Simulation summary

- lithium nitride hydride [I4_1/a], (100) plane strained biaxially by +2%: PBEsol (remark: without LO-TO splitting) highest zone-center phonon 902 cm⁻¹; vs expt.: unstrained Li4NH (I41/a): highest zone-centre phonon 775 cm⁻¹ (powder, Raman spectroscopy)
- HgZnS2 [P3m1], (10-10) plane strained biaxially by +0.5%: PBEsol (remark: without LO-TO splitting) highest zone-center phonon 322 cm⁻¹
- CdZnSe2 [P3m1], with the lattice vectors of CdZnS2: Stillinger-Weber (force field) (remark: without LO-TO splitting) highest zone-center phonon 357 cm⁻¹
- α-Ga2O3 [R-3c], +2% biaxial strain in the (0001) plane: PET-OMat-S (machine-learned potential) (remark: without LO-TO splitting) highest zone-center phonon 616 cm⁻¹; vs expt.: Ga2O3 (corundum, R-3c): highest zone-centre phonon 686.7 cm⁻¹ (film, Raman scattering)
- cubic CsO4Cl [F-43m], +3.6% biaxial strain in the (111) plane, other dimensions held: SevenNet-l3i5 (machine-learned potential) (remark: without LO-TO splitting) highest zone-center phonon 998 cm⁻¹
- TaNbC2 [R-3m], at a pressure of 6 GPa: PBEsol (remark: without LO-TO splitting) highest zone-center phonon 691 cm⁻¹
- wurtzite boron nitride, (0001) plane strained biaxially by +1.5%: GFN1-xTB (tight binding) (remark: without LO-TO splitting) highest zone-center phonon 1018 cm⁻¹; vs expt.: unstrained BN (hexagonal, AA' stacking, P63/mmc): highest zone-centre phonon 1367 cm⁻¹ (infrared spectroscopy)
- GaAlB2N4 [Amm2], +1% strain applied along the [100] axis: PBEsol (remark: without LO-TO splitting) highest zone-center phonon 934 cm⁻¹
- Ni2ZnGe [Fm-3m]: PBE (remark: without LO-TO splitting) highest zone-center phonon 205 cm⁻¹
- iron selenide, 2D sheet, -1% uniaxial strain along the shortest lattice vector: LDA (remark: doubtful; without LO-TO splitting) highest zone-center phonon 359 cm⁻¹
- RuNiAl2 [P4/mmm], +1.6% uniaxial strain along [001], other dimensions held: PBE (remark: without LO-TO splitting) highest zone-center phonon 354 cm⁻¹
- Si3Ge5 [Pmm2], (100) plane strained biaxially by +0.75%: GFN1-xTB (tight binding) (remark: without LO-TO splitting) highest zone-center phonon 390 cm⁻¹